Relaxed structures from a DFT study of interstitial K in MoO3 (Pnma)

They can include metastable forms and reference structures, such as a clean host or a free molecule. Learned potentials proposed many of the starting structures, and made any amorphous part.

A periodic cell (KMo32O96, charge +1), relaxed in r2SCAN+rVV10 with forces of up to 0.40 eV/Å left:
129
Lattice="0 7.3568 -7.8071 0 -7.3568 -7.8071 -13.7642 0 0" pbc="T T T"
Mo -5.62 0.9 -14.05
O -3.966 0.874 -13.87
O -6.132 -0.928 -13.773
O -1.105 -0.934 -13.662
O -7.927 0.914 -13.7
O -10.117 -0.949 -13.546
O -12.339 0.903 -13.513
Mo -8.46 -0.934 -13.394
O -2.886 2.755 -12.097
O -5.926 -2.71 -11.966
Mo -1.347 -0.912 -11.937
O -5.792 0.921 -11.87
Mo -1.231 2.758 -11.902
O -3.004 -0.854 -11.809
O -12.755 -0.943 -11.661
O -8.237 -0.93 -11.671
O -8.209 2.761 -11.664
O -0.877 -2.778 -11.598
O -0.767 0.894 -11.588
O -10.602 -2.797 -11.546
O -10.531 0.872 -11.505
O -12.634 2.759 -11.531
Mo -12.254 -2.767 -11.332
Mo -12.187 0.897 -11.322
Mo -5.74 -2.678 -10.257
O -4.071 -2.588 -10.1
Mo -5.551 0.945 -10.149
Mo -5.546 4.576 -10.149
O -6.128 -4.594 -9.96
O -3.894 0.939 -9.984
O -3.89 4.574 -9.978
O -7.943 -2.746 -9.806
O -6.176 -0.879 -9.849
O -1.098 -0.949 -9.755
O -7.946 0.935 -9.812
O -6.087 2.76 -9.832
O -1.19 2.759 -9.771
O -7.939 4.588 -9.811
O -10.117 -4.598 -9.623
O -12.43 -2.745 -9.601
O -10.139 -0.907 -9.622
O -12.429 0.868 -9.602
O -10.129 2.763 -9.624
O -12.428 4.648 -9.603
Mo -8.461 -4.597 -9.491
O -1.421 -4.601 -9.539
Mo -8.481 -0.888 -9.486
Mo -8.472 2.761 -9.488
K -3.991 -4.577 -8.671
O -5.807 -6.406 -7.986
O -5.817 -2.782 -7.987
Mo -1.319 -0.933 -8.031
O -5.756 0.912 -7.999
Mo -1.405 2.756 -8.04
O -5.757 4.606 -8
Mo -1.316 6.441 -8.032
O -2.976 -1.035 -7.898
O -3.063 2.758 -7.883
O -2.973 6.548 -7.898
O -8.201 -4.597 -7.776
Mo -1.004 -4.606 -7.839
O -8.228 -0.908 -7.771
O -12.821 2.757 -7.795
O -8.21 2.76 -7.77
O -8.226 6.43 -7.771
O -0.626 -6.488 -7.695
O -12.636 -4.6 -7.737
O -0.641 -2.719 -7.687
O -12.699 -0.889 -7.714
O -0.866 0.92 -7.746
O -0.864 4.591 -7.74
O -12.69 6.401 -7.714
O -10.479 -6.47 -7.65
O -10.484 -2.724 -7.649
O -10.572 0.985 -7.597
O -10.569 4.527 -7.596
Mo -12.131 -6.492 -7.428
Mo -12.136 -2.709 -7.428
Mo -12.228 0.952 -7.433
Mo -12.225 4.561 -7.431
O -2.474 -4.627 -7.034
Mo -5.559 0.921 -6.272
Mo -5.563 4.598 -6.273
Mo -5.618 -2.74 -6.246
O -3.961 -2.734 -6.081
O -6.123 -0.911 -5.963
O -3.911 0.882 -6.043
O -6.064 2.759 -5.958
O -3.915 4.638 -6.045
O -6.105 -4.598 -5.937
O -7.926 -2.751 -5.894
O -1.109 -0.905 -5.854
O -7.927 0.927 -5.928
O -7.933 4.592 -5.931
O -1.205 2.755 -5.849
O -10.097 -4.596 -5.73
O -0.557 -4.599 -5.684
O -12.342 -2.744 -5.705
O -10.114 -0.889 -5.735
O -12.492 0.984 -5.713
O -10.115 2.757 -5.716
O -12.49 4.532 -5.712
Mo -8.44 -4.597 -5.577
Mo -8.457 -0.904 -5.587
Mo -8.459 2.759 -5.596
O -5.912 0.875 -4.153
O -5.781 -2.757 -4.064
Mo -1.349 -0.929 -4.129
Mo -1.404 2.757 -4.129
O -3.006 -0.986 -3.997
O -12.756 -0.896 -3.854
O -8.23 -0.907 -3.864
O -8.219 2.76 -3.873
O -3.067 2.758 -3.943
O -0.768 -2.735 -3.783
O -0.877 0.935 -3.785
O -12.858 2.758 -3.772
O -10.531 -2.709 -3.701
O -10.601 0.959 -3.741
Mo -12.187 -2.736 -3.516
Mo -12.252 0.928 -3.526
Mo -5.729 0.847 -2.443
O -4.06 0.771 -2.28
O -6.164 -0.955 -2.041
O -7.936 0.911 -2
O -1.096 -0.899 -1.948
O -10.133 -0.929 -1.818
O -12.425 0.904 -1.794
Mo -8.476 -0.947 -1.68

A periodic cell (KMo32O96, charge -1), relaxed in r2SCAN+rVV10 with forces of up to 0.31 eV/Å left:
129
Lattice="0 7.3568 -7.8071 0 -7.3568 -7.8071 -13.7642 0 0" pbc="T T T"
Mo -5.586 0.903 -14.001
O -6.157 -0.925 -13.827
O -3.931 0.846 -13.84
O -1.105 -0.945 -13.656
O -7.935 0.915 -13.705
O -10.11 -0.942 -13.559
O -12.342 0.897 -13.514
Mo -8.449 -0.929 -13.404
O -5.921 -2.708 -11.952
O -2.907 2.757 -12.039
Mo -1.349 -0.911 -11.912
O -5.779 0.909 -11.864
O -3.006 -0.85 -11.808
Mo -1.254 2.759 -11.849
O -12.736 -0.944 -11.653
O -8.242 -0.93 -11.68
O -8.225 2.76 -11.673
O -10.6 -2.807 -11.561
O -0.848 -2.777 -11.608
O -0.749 0.89 -11.611
O -10.533 0.884 -11.524
O -12.634 2.76 -11.543
Mo -12.251 -2.767 -11.337
Mo -12.19 0.902 -11.333
Mo -5.731 -2.673 -10.207
O -4.06 -2.527 -10.102
Mo -5.541 0.943 -10.098
Mo -5.54 4.573 -10.098
O -6.136 -4.598 -9.991
O -3.881 0.94 -9.974
O -3.879 4.573 -9.973
O -6.218 -0.873 -9.878
O -6.123 2.758 -9.883
O -7.951 -2.748 -9.801
O -1.11 -0.951 -9.75
O -7.974 0.932 -9.813
O -1.181 2.761 -9.769
O -7.972 4.585 -9.81
O -10.141 -0.918 -9.655
O -10.108 -4.598 -9.627
O -12.421 -2.754 -9.603
O -12.425 0.878 -9.61
O -10.136 2.76 -9.64
O -12.425 4.642 -9.611
Mo -8.448 -4.599 -9.498
O -1.347 -4.598 -9.515
Mo -8.481 -0.89 -9.498
Mo -8.476 2.759 -9.499
K -3.914 -4.594 -8.83
O -5.761 -6.402 -7.979
O -5.762 -2.793 -7.979
Mo -1.328 -0.926 -8.004
O -5.748 0.925 -7.995
Mo -1.412 2.758 -8.006
O -5.748 4.592 -7.996
Mo -1.328 6.441 -8.003
O -2.986 -1.013 -7.881
O -3.069 2.758 -7.883
O -2.987 6.528 -7.882
O -8.193 -4.599 -7.783
Mo -1.026 -4.6 -7.768
O -8.253 -0.909 -7.781
O -0.842 0.922 -7.764
O -12.809 2.759 -7.785
O -8.227 2.758 -7.78
O -0.841 4.594 -7.759
O -8.251 6.428 -7.781
O -10.487 -6.473 -7.659
O -0.635 -6.486 -7.689
O -12.631 -4.598 -7.717
O -10.489 -2.723 -7.659
O -0.638 -2.713 -7.685
O -12.688 -0.89 -7.721
O -12.687 6.407 -7.722
O -10.572 0.98 -7.616
O -10.572 4.538 -7.616
Mo -12.139 -6.487 -7.433
Mo -12.14 -2.71 -7.433
Mo -12.229 0.951 -7.442
Mo -12.228 4.567 -7.441
O -2.545 -4.604 -7.055
Mo -5.585 -2.744 -6.194
Mo -5.564 0.918 -6.224
Mo -5.565 4.597 -6.226
O -6.11 -4.599 -5.959
O -3.929 -2.691 -6.035
O -6.155 -0.916 -6.019
O -3.911 0.899 -6.017
O -6.115 2.758 -5.997
O -3.912 4.618 -6.021
O -7.935 -2.755 -5.901
O -7.947 0.923 -5.927
O -7.948 4.595 -5.929
O -10.087 -4.598 -5.759
O -10.11 -0.897 -5.751
O -1.106 -0.892 -5.849
O -1.236 2.757 -5.833
O -0.606 -4.6 -5.678
O -12.342 -2.735 -5.707
O -12.481 0.98 -5.719
O -10.11 2.759 -5.742
O -12.481 4.541 -5.718
Mo -8.427 -4.598 -5.589
Mo -8.448 -0.912 -5.596
Mo -8.45 2.759 -5.604
O -5.778 -2.748 -4.058
Mo -1.35 -0.928 -4.104
O -5.917 0.869 -4.143
Mo -1.395 2.758 -4.089
O -3.007 -0.989 -3.998
O -8.241 -0.912 -3.873
O -8.234 2.76 -3.878
O -3.056 2.76 -3.864
O -0.749 -2.728 -3.807
O -12.737 -0.893 -3.847
O -0.847 0.937 -3.797
O -10.6 0.969 -3.754
O -12.849 2.76 -3.782
O -10.533 -2.721 -3.717
Mo -12.189 -2.738 -3.527
Mo -12.251 0.93 -3.529
Mo -5.727 0.833 -2.398
O -4.056 0.692 -2.294
O -6.215 -0.967 -2.07
O -7.95 0.909 -1.996
O -1.11 -0.892 -1.943
O -10.14 -0.92 -1.848
O -12.42 0.916 -1.796
Mo -8.479 -0.949 -1.691

A periodic cell (KMo32O96, atomic moments summing to 0.9 μB), relaxed in r2SCAN+rVV10 with forces of up to 0.31 eV/Å left:
129
Lattice="0 7.3568 -7.8071 0 -7.3568 -7.8071 -13.7642 0 0" pbc="T T T"
Mo -5.642 0.877 -13.938
O -3.974 0.884 -13.863
O -6.162 -0.961 -13.728
O -1.108 -0.914 -13.693
O -7.967 0.905 -13.668
O -10.127 -0.965 -13.554
O -12.341 0.904 -13.537
Mo -8.468 -0.944 -13.381
O -2.887 2.755 -12.129
Mo -1.345 -0.914 -11.965
O -5.84 -2.759 -11.908
Mo -1.23 2.758 -11.949
O -3.001 -0.887 -11.814
O -5.794 0.919 -11.841
O -12.752 -0.94 -11.686
O -8.257 -0.944 -11.659
O -8.217 2.761 -11.659
O -10.591 -2.784 -11.567
O -0.859 -2.772 -11.643
O -0.768 0.894 -11.618
O -12.638 2.758 -11.565
O -10.533 0.87 -11.523
Mo -12.242 -2.767 -11.36
Mo -12.188 0.898 -11.345
Mo -5.716 -2.698 -10.173
Mo -5.53 0.944 -10.078
Mo -5.526 4.577 -10.077
O -4.047 -2.715 -9.954
O -3.868 0.949 -9.974
O -3.864 4.568 -9.97
O -6.195 -4.593 -9.891
O -6.17 -0.891 -9.878
O -7.953 -2.746 -9.788
O -1.093 -0.944 -9.785
O -7.947 0.93 -9.8
O -6.1 2.76 -9.849
O -1.187 2.76 -9.796
O -7.944 4.592 -9.798
O -1.349 -4.601 -9.672
O -10.122 -4.596 -9.642
O -12.422 -2.746 -9.628
O -10.133 -0.904 -9.621
O -12.435 0.872 -9.624
O -10.119 2.76 -9.641
O -12.431 4.642 -9.625
Mo -8.462 -4.597 -9.476
Mo -8.472 -0.889 -9.474
Mo -8.459 2.76 -9.486
K -4.29 -4.579 -8.275
Mo -1.315 -0.931 -8.06
Mo -1.399 2.758 -8.064
Mo -1.306 6.444 -8.062
Mo -0.966 -4.605 -7.968
O -5.744 0.9 -7.978
O -5.747 4.619 -7.982
O -5.893 -6.488 -7.903
O -5.902 -2.696 -7.899
O -2.97 -1.029 -7.922
O -3.054 2.76 -7.898
O -2.96 6.554 -7.922
O -0.595 -6.483 -7.758
O -12.62 -4.6 -7.772
O -8.237 -4.596 -7.757
O -8.234 -0.898 -7.757
O -0.859 0.918 -7.771
O -12.814 2.756 -7.819
O -8.22 2.759 -7.767
O -0.854 4.597 -7.765
O -8.233 6.421 -7.759
O -10.468 -6.471 -7.663
O -10.475 -2.721 -7.66
O -0.625 -2.726 -7.747
O -12.69 -0.89 -7.741
O -12.675 6.399 -7.74
O -10.567 0.992 -7.622
O -10.561 4.518 -7.621
Mo -12.127 -2.706 -7.45
Mo -12.221 0.952 -7.458
Mo -12.216 4.558 -7.457
Mo -12.12 -6.496 -7.45
O -2.412 -4.651 -7.147
Mo -5.548 0.925 -6.218
Mo -5.551 4.595 -6.223
Mo -5.639 -2.715 -6.131
O -3.969 -2.744 -6.072
O -6.135 -4.597 -5.959
O -3.892 0.884 -6.035
O -6.089 2.76 -5.982
O -3.895 4.638 -6.042
O -7.966 -2.742 -5.863
O -6.156 -0.876 -5.914
O -1.115 -0.922 -5.885
O -7.934 0.935 -5.904
O -1.173 2.755 -5.884
O -7.938 4.584 -5.908
O -10.114 -4.596 -5.722
O -0.572 -4.597 -5.731
O -12.346 -2.745 -5.73
O -10.126 -0.873 -5.744
O -12.485 0.976 -5.739
O -10.117 2.758 -5.72
O -12.48 4.536 -5.737
Mo -8.452 -4.597 -5.57
Mo -8.466 -0.894 -5.573
Mo -8.457 2.759 -5.582
Mo -1.348 -0.926 -4.156
Mo -1.401 2.757 -4.16
O -5.835 0.926 -4.093
O -5.786 -2.755 -4.035
O -3.004 -0.952 -4.003
O -3.061 2.758 -4.01
O -12.753 -0.899 -3.878
O -8.254 -0.894 -3.851
O -8.228 2.762 -3.86
O -0.769 -2.734 -3.814
O -10.589 0.946 -3.765
O -0.86 0.93 -3.83
O -12.829 2.758 -3.808
O -10.534 -2.707 -3.719
Mo -12.24 0.928 -3.554
Mo -12.189 -2.736 -3.539
Mo -5.707 0.866 -2.357
O -6.162 -0.943 -2.069
O -4.039 0.894 -2.139
O -1.088 -0.905 -1.98
O -7.951 0.911 -1.983
O -10.131 -0.934 -1.815
O -12.411 0.904 -1.822
Mo -8.47 -0.946 -1.669

A periodic cell (KMo32O96, charge -1), relaxed in DD-RSH-CAM:
129
Lattice="0 7.3568 -7.8071 0 -7.3568 -7.8071 -13.7642 0 0" pbc="T T T"
Mo -5.649 0.884 -13.819
O -4.006 0.92 -13.816
O -6.198 -1.01 -13.725
O -1.069 -0.911 -13.7
O -10.044 -0.977 -13.575
O -7.981 0.892 -13.639
O -12.356 0.893 -13.545
Mo -8.418 -0.938 -13.356
O -2.819 2.757 -12.091
Mo -1.271 -0.917 -12.005
Mo -1.192 2.758 -11.974
O -5.847 -2.81 -11.883
O -5.856 0.86 -11.907
O -2.889 -0.926 -11.815
O -0.79 -2.77 -11.689
O -8.262 -0.973 -11.669
O -12.77 -0.938 -11.66
O -0.736 0.893 -11.651
O -8.24 2.759 -11.667
O -10.669 -2.789 -11.581
O -12.68 2.757 -11.569
O -10.623 0.873 -11.527
Mo -12.28 -2.767 -11.342
Mo -12.238 0.903 -11.321
Mo -5.786 -2.714 -10.194
Mo -5.557 0.937 -10.071
Mo -5.555 4.583 -10.068
O -3.928 0.94 -9.987
O -6.182 2.76 -9.957
O -3.926 4.577 -9.984
O -4.163 -2.758 -9.875
O -6.228 -0.95 -9.9
O -6.254 -4.593 -9.832
O -7.923 -2.758 -9.757
O -1.069 -0.943 -9.79
O -7.927 0.913 -9.777
O -1.144 2.757 -9.804
O -7.927 4.608 -9.778
O -10.043 -4.596 -9.662
O -1.254 -4.601 -9.728
O -9.995 2.76 -9.662
O -12.429 -2.76 -9.645
O -10.038 -0.919 -9.646
O -12.444 0.884 -9.632
O -12.441 4.628 -9.632
Mo -8.365 2.761 -9.473
Mo -8.418 -4.597 -9.432
Mo -8.411 -0.886 -9.445
K -4.412 -4.583 -8.148
Mo -0.944 -4.603 -8.056
Mo -1.246 -0.927 -8.098
Mo -1.32 2.757 -8.105
Mo -1.239 6.44 -8.099
O -5.773 0.932 -7.985
O -5.775 4.586 -7.988
O -2.861 -1.025 -7.907
O -2.936 2.759 -7.904
O -2.853 6.546 -7.908
O -0.573 -6.474 -7.8
O -8.253 -4.595 -7.751
O -0.594 -2.733 -7.795
O -8.23 -0.892 -7.761
O -0.807 0.918 -7.8
O -12.82 2.756 -7.794
O -8.185 2.76 -7.783
O -0.803 4.596 -7.799
O -8.23 6.413 -7.764
O -10.569 -6.475 -7.679
O -5.948 -6.505 -7.748
O -12.667 -4.601 -7.746
O -10.573 -2.719 -7.676
O -5.953 -2.678 -7.739
O -12.719 -0.888 -7.737
O -12.709 6.398 -7.736
O -10.642 0.987 -7.638
O -10.638 4.523 -7.636
Mo -12.179 -6.5 -7.425
Mo -12.184 -2.702 -7.427
Mo -12.257 0.949 -7.442
Mo -12.253 4.561 -7.441
O -2.385 -4.638 -7.295
Mo -5.635 0.927 -6.269
Mo -5.636 4.594 -6.271
O -4.003 -2.769 -6.013
Mo -5.647 -2.719 -6.008
O -4.014 0.904 -6.034
O -6.148 2.761 -5.977
O -4.015 4.618 -6.038
O -6.193 -4.596 -5.923
O -1.073 -0.931 -5.892
O -6.195 -0.824 -5.91
O -7.909 0.948 -5.896
O -1.127 2.757 -5.906
O -7.911 4.573 -5.897
O -10.025 -4.597 -5.756
O -0.631 -4.596 -5.752
O -7.98 -2.727 -5.828
O -10.043 -0.861 -5.765
O -12.481 0.963 -5.754
O -12.478 4.548 -5.753
O -12.361 -2.736 -5.74
O -10.032 2.758 -5.749
Mo -8.406 2.76 -5.557
Mo -8.396 -4.596 -5.543
Mo -8.417 -0.898 -5.547
Mo -1.272 -0.925 -4.196
Mo -1.306 2.757 -4.213
O -5.853 -2.695 -4.098
O -5.844 0.977 -4.066
O -2.89 -0.915 -4.005
O -2.924 2.759 -4.01
O -12.77 -0.904 -3.854
O -8.259 -0.862 -3.859
O -0.791 0.928 -3.882
O -8.225 2.761 -3.868
O -0.736 -2.735 -3.842
O -10.668 0.949 -3.778
O -12.834 2.757 -3.816
O -10.624 -2.714 -3.723
Mo -12.238 -2.745 -3.514
Mo -12.277 0.925 -3.536
Mo -5.78 0.879 -2.376
O -6.222 -0.886 -2.089
O -4.157 0.931 -2.061
O -1.064 -0.902 -1.985
O -7.923 0.923 -1.948
O -10.038 -0.92 -1.839
O -12.423 0.917 -1.84
Mo -8.41 -0.95 -1.64
